First-principles data

Within GW (G0W0 from PBE), NbLuO4 (P-4m2, #115) (external pressure of 10 GPa) (remark: doubtful: the step to a band edge, which was taken from another method's bands, may not hold here) is found to have a calculated direct band gap of 1.322 eV.
WV3Se7Te (P3m1) was studied in PBE+D3(BJ), where its total magnetic moment per atom equals 0.22 Bohr magnetons per atom.
lambda-Ta2O5 (external pressure of 10 GPa) was studied in r2SCAN meta-GGA (remark: doubtful: it includes the strain energy of another functional's geometry), where its enthalpy relative to the I4/mmm phase equals -542.8 meV atom⁻¹.
In2AlAsBi2 (P3m1, #156) (external pressure of 2 GPa) was studied in GGA-PBE, where its average DOS within approximately ±0.2 eV of the Fermi level equals 0.078 states/eV per atom.
Within DFT-LDA, K3InCl6 (Fm-3m) (at 4.5 GPa) (remark: doubtful) is found to have a hole conductivity effective mass (directional harmonic mean) of 1.493 mₑ.
rutile WO2 was studied in PW91 (remark: doubtful: it includes the strain energy of another functional's geometry), where its formation energy from the elements equals -1.96 eV per atom. When WO2 (P21/c) is measured, the formation enthalpy is -589.9 kJ/mol (298 K).
Within r2SCAN+D3(BJ)-ATM, In3Li (Pm-3m, #221) (remark: doubtful) is found to have an average vF of 12.85 10⁵ m/s.
Within PET-MAD-S 1.6 (machine-learned potential), ordered ZnS0.6Se0.4 (R3m, #160) is found to have a mean atomic volume of 20.8 Å³ per atom.
Within HSE06+D3(BJ), ordered Hf0.25Zr0.75O2 (Pmm2, #25) is found to have a calculated Eg of 5.78 eV.
ordered Sn0.25Ge0.625Si0.125 (R3m, #160) was studied in GGA-PBE (remark: doubtful), where its average DOS within approximately ±0.2 eV of the Fermi level equals 0.062 states/eV per atom.
cubic perovskite ZrPbO3 was studied in DFT-LDA (remark: doubtful: it includes the strain energy of another functional's geometry), where its formation energy from the elements equals -2.74 eV per atom.
ZrHfCN (Cm, #8) (-0.8% [100] uniaxial strain) was studied in DFT-LDA, where its longest C–X distance (X = first-shell neighbor) equals 2.281 Å and its ⟨ε⊥⟩ equals 0.191 %.
Within PBE+U, MgMnO3 (R-3) is found to have a mean atomic volume of 10.1 Å³ per atom.
Within SevenNet-l3i5 (machine-learned potential), GaSrLiP2 (I-4m2, #119) (remark: without LO-TO splitting) is found to have a highest optical phonon frequency at Γ of 410 cm⁻¹.
ordered Ga0.5In0.5As0.5Sb0.5 (R3m, #160) (+4.5% [0001] uniaxial strain) was studied in DFT-LDA, where its softest optical mode frequency at q = 0 (negative if unstable) equals 47.48 cm⁻¹.
Within optB88-vdW, ordered Si0.5Ge0.25Sn0.25 (P-6m2, #187) ((0001)-plane biaxial strain: +2.4%) is found to have an average DOS within approximately ±0.2 eV of the Fermi level of 0.114 states/eV per atom.
AlScO3 (R32, #155) (uniaxial [0001] strain of +2%, laterally clamped) was studied in vdW-DF, where its calculated direct band gap equals 4.540 eV.
Within PET-OMat-S (machine-learned potential), Al2Pt4CoMn (R-3m, #166) is found to have a formation energy from the elements of -0.58 eV per atom.
Within GGA-PBE, ordered LiCd0.5Zn0.5P (R3m, #160) (-3% [1-100] uniaxial strain) is found to have a ⟨ε⊥⟩ of 0.642 %.
Within GFN1-xTB (tight binding), ordered Si0.5Ge0.5 (Pmma, #51) is found to have a mean atomic volume of 23.1 Å³ per atom.
Al2NP (P3m1, #156) (external pressure of 4.5 GPa) was studied in PET-OMAD-S (machine-learned potential), where its mean atomic volume equals 14.4 Å³ per atom.
Within GGA-PBE, ZnCd2S3 (I-4m2, #119) is found to have a mean atomic volume of 24.0 Å³ per atom.
Within SevenNet-0 (machine-learned potential), ordered Zr0.5Hf0.5O2 (C2, #5) is found to have a mean atomic volume of 30.3 Å³ per atom.
Within DFT-LDA, KBiS2 (R-3m) is found to have a calculated Eg of 1.39 eV. In experiments on KBiS2 (R-3m), the band gap is 1.55 eV (powder, diffuse reflectance).